| Crystal | Space group | System | measured | Functional | Remark | Calculated band gap [eV] |
|---|---|---|---|---|---|---|
| ordered LiTa₀.₅Nb₀.₅O₃ | R-3 | biaxially strained by -1% in the (0001) plane | - | GGA-PBE | - | 2.83 |
| Hg₆SSe₄Te | P3m1 | - | - | GGA-PBEsol | - | 0.00 |
| ordered InTe₀.₂₅Se₀.₅S₀.₂₅ | P3m1 | - | - | HSE | - | 1.04 |
| ordered ReSSe₀.₂₅Te₀.₇₅ | Pm | - | - | HSE | - | 0.00 |
| ordered Hf₀.₅Zr₀.₂₅Ti₀.₂₅O₂ | Cmmm | biaxially strained by +1.2% in the (010) plane | - | GGA-PBEsol | - | 2.52 |
| rock-salt YN | - | ε = -4.5% along [110], all other strain components zero | unstrained YN (Fm-3m): band gap = 1.5 eV | LDA | - | 0.00 |
| YGaAl2N4 | P3m1 | -3% uniaxial strain along [0001], other dimensions held | - | GW (G0W0@PBE) | - | 3.11 |
| double perovskite Cs2AgInBr6 | Fm-3m | - | optical gap = 2.36 eV (powder, diffuse reflectance) | HSE | - | 1.33 |
| SnNb₂O₆ | R3 | - | SnNb2O6 (C2/c): optical gap = 2.3 eV (powder, diffuse reflectance) | HSE06@PBE | - | 3.58 |
| KCuH₃ | I4/mcm | ε = +2.4% along [110], all other strain components zero | - | GGA-PBEsol | - | 0.00 |
| Cl | Cmce | - | - | optB88-vdW | doubtful: it relaxed to a cell whose proportions differ from the given one's by over 8% | 0.00 |
| InAlSb2 | P3m1 | +1% uniaxial strain along [11-20] | - | GGA-PBEsol | - | 0.36 |
| GeBi₂S₂Te₂ | Imm2 | - | - | GGA-PBE | - | 0.00 |
| SnGe₂Sb₂Te₆ | R3m | - | - | MS2 | - | 0.00 |
| GeS | - | sheet | - | HSE06@PBE | - | 2.53 |
| ordered Sn₀.₅Ge₀.₅C₇ | P-4m2 | 8 GPa | - | r²SCAN+rVV10 | - | 1.79 |
| Cd₂ZnSe₃ | P3m1 | biaxially strained by +0.75% in the (11-20) plane | unstrained Cd2ZnSe3 (alloy, P63mc): band gap = 1.99 eV (295 K, photoluminescence) | HSE06@PBE | - | 1.44 |
| Na2WO4 | Fd-3m | at 20 GPa | - | GLLB-SC | - | 7.75 |
| As₃Sb | Pm | 2 GPa | - | LDA | - | 0.00 |
| Ge₂Si₅C | Pmm2 | applied [010]–[001] shear of +3.6% | - | rev-vdW-DF2 | - | 0.00 |
| HfTaGe2 | P4/mmm | - | - | WC | - | 0.00 |
| CuPbF6 | P-1 | +0.75% shear strain between [001] and [100] | - | r²SCAN | - | 0.00 |
| wurtzite AlSb | P63mc | - | AlSb (sphalerite, F-43m): band gap = 1.58 eV (300 K, indirect) | HSE06@PBE | - | 1.58 |
| ordered GeS₀.₂₅Se₀.₂₅Te₀.₅ | Pm | -2.4% (001) biaxial strain, out-of-plane dimension fixed | - | HSE | - | 0.39 |
| AgCrSeTe | R3m | 8 GPa | - | LDA | - | 0.00 |
| ordered Cd₀.₂₅Hg₀.₇₅Se | P-43m | - | - | PBEsol0 | - | 0.00 |
| Hf₃TiCN₃ | P4mm | - | - | WC | - | 0.00 |
| LuPbAsI₂ | P-6m2 | - | - | HSE | - | 1.33 |
| CdFeO₂ | P4/mmm | - | - | r²SCAN | - | 0.00 |
| alpha-TiO | C2/m | biaxially strained by +2% in the (001) plane | - | GGA-PBE | - | 0.00 |
| SrCdBiF | P4/nmm | lattice parameters set to SrCdSbF values | - | HSE06@PBE | - | 1.27 |
| AlCl₃ | - | two-dimensional crystal, strained +2% along both in-plane axes | - | HSE06@PBE | - | 7.03 |